Computed values

Task: estimate the HISS result for the (001) surface of VNbO4 (space group I41/a) (10.1 Å film).
Answer: highest spin magnetic moment among all atomic sites 1.671 μB

Task: estimate the HISS result for a neutral Te-on-Ni antisite in rhombohedral NiO₂Te (space group R3̄m) (supercell of 32 atoms).
Answer: highest spin magnetic moment among all atomic sites 1.763 μB

Task: estimate the DFT (LDA) result for orthorhombic CrISe (space group Pmmn).
Answer: highest spin magnetic moment among all atomic sites 2.921 μB

Q: What does DFT-r2SCAN give for orthorhombic NiO₃Se (space group Pnma) (remark: not the ground state)?
A: The highest spin magnetic moment among all atomic sites is 1.704 μB.
When it is measured, the ordered moment is 2.11 μB (for Ni, 2.3 K, neutron powder diffraction).

Q: What does PBEsol+SOC give for tetragonal NpOSe (space group P4/nmm)?
A: The highest spin magnetic moment among all atomic sites is 2.803 μB and the magnitude of the largest atomic orbital magnetic moment is 2.423 μB.

Q: What does BLYP give for K2TlFeO4 (space group I-4) (remark: not the ground state)?
A: The highest spin magnetic moment among all atomic sites is 3.831 μB.

Task: estimate the DFT-r2SCAN result for rhombohedral sodium aluminum nitride NaAl₁₁N₁₂ (space group R3) (well-separated dopants).
Answer: highest spin magnetic moment among all atomic sites 0.584 μB

Task: estimate the r²SCAN+D3(BJ) result for RuAgBi2O6 (space group R3).
Answer: highest spin magnetic moment among all atomic sites 1.643 μB

Task: estimate the DFT-r2SCAN result for a (112̄0)-oriented rhombohedral thallium manganese tin chloride Tl₂MnSnCl₆ surface (space group R3̄) (film thickness 14.8 Å) (remark: not the ground state; doubtful: the result may have an error that comes from the set-up or the analysis).
Answer: highest spin magnetic moment among all atomic sites 4.502 μB

Q: What does r²SCAN+D3(BJ) give for triclinic copper niobium oxide Cu₃Nb₂O₈ (space group P1̄) (remark: not the ground state)?
A: The highest spin magnetic moment among all atomic sites is 0.681 μB.
When it is measured, the ordered moment is 0.89 μB (triclinic, polar helicoidal magnetic phase, powder, for Cu, 1.6 K).

Task: estimate the r²SCAN+rVV10 result for Ba2FeWO6 (space group Fm-3m).
Answer: highest spin magnetic moment among all atomic sites 3.760 μB
In experiments on Ba2FeWO6 (I4/m), the ordered moment is 3.49 μB (for Fe, 10 K, neutron powder diffraction).

Task: estimate the DFT-r2SCAN result for a (010)-oriented monoclinic silver manganese oxide AgMnO₂ surface (space group C2/m) (film thickness 8.6 Å) (remark: not the ground state).
Answer: highest spin magnetic moment among all atomic sites 3.528 μB